Calculated properties

Crystal	Space group	System	Theory	Result	experimental value
Cs4BeGa3Ti3O12(AsO4)	P1	-	hybrid DFT (HSE06)	energy of formation -2.37 eV per atom	-
Sr4AgInTe2O12	P-1	-	hybrid DFT (HSE06)	calculated band gap 1.99 eV	-
zinc titanium nitride	P21	-	an optimally tuned hybrid (PBE-based)	tuned share of exact exchange at short range 17.3 %; spread of the Wannier function that it's tuned on 1.62 Å²	-
Ba2NdTaO6	C2/m	-	DFT (r2SCAN)	volume 15.9 Å³ per atom	-
K6Li4Ba5Mg5H30	R3m	-	DFT (r2SCAN)	energy of formation -0.46 eV per atom	-
ordered Mg0.5Zn0.5Te	I-42d	-	hybrid DFT (HSE06)	complexity factor of the holes in HSE06 1.6; hole mass in HSE06, in the lightest direction 0.63 mₑ; hole mass in HSE06, in the heaviest direction 0.64 mₑ; least vertical distance from the holes' band to the next, near its edge, in HSE06 0.01 eV; assured complexity factor of the holes in HSE06 1.6; assured density-of-states mass of the holes in HSE06 0.85 mₑ	-
Fe4SnSb3	Amm2	-	DFT (r2SCAN)	calculated band gap 0.00 eV	-
Zr3Co39Ga38	P4/m	-	DFT (r2SCAN)	bulk modulus 176 GPa	-
Cu2ZnGeO4	Pc	-	hybrid DFT (HSE06)	energy of formation -1.13 eV per atom	-
cadmium tin diarsenide	Pbam	-	r2SCAN+rVV10	shear modulus 20 GPa; Young's modulus 51 GPa	CdSnAs2 (I-42d): Young's modulus 75 GPa
Y2AsN	Pnma	-	DFT (r2SCAN)	shear modulus 58 GPa; Young's modulus 138 GPa	-
Y7Ir16AsO48	Cm	-	DFT (r2SCAN)	energy of formation -1.55 eV per atom	-
Ra2P	I4/mmm	-	r2SCAN+D4	bulk modulus 26 GPa	-
silicon(IV) selenide	I-42d	-	hybrid DFT (HSE06)	calculated band gap 3.40 eV	SiSe2 (phase not stated): band gap 2.4 eV
BaCa8Ga9Ta3Si6O42	C2	-	r2SCANh	energy of formation -2.93 eV per atom	-
MgCd3Sb8Si2Br16	P3m1	-	rev-vdW-DF2	net moment 0.00 μB per atom	-
GaAlS3	Cmc21	-	r2SCAN+rVV10	calculated band gap 2.90 eV	-
NbSiP	C2/m	(10-1) surface	the study of adsorption in BEEF-vdW (on RPBE's structures)	spread of the adsorption energy of H over BEEF-vdW's ensemble 0.06 eV	-
TaCo4Al3	I4/mmm	-	DFT (r2SCAN)	bulk modulus 197 GPa	-
Ca3Al2Si3O12 garnet	-	-	DFT (r2SCAN)	volume 10.4 Å³ per atom	volume 10.40 Å³/atom (298 K, diffraction)
Ti2Si2SbAs	P4mm	-	DFT (r2SCAN)	density 5.73 g/cm³; cohesive energy 4.57 eV/atom; states at Fermi level 0.395 per eV per atom	-
Zn3Be8SiTe12	P1	-	r2SCANh	volume 24.8 Å³ per atom	-
La2Th(10-11)	P6/mmm	-	r2SCAN+rVV10	work function 3.10 eV	-
Ca3Cd2As2Se2	R-3m	-	hybrid DFT (HSE06)	calculated band gap 1.53 eV	-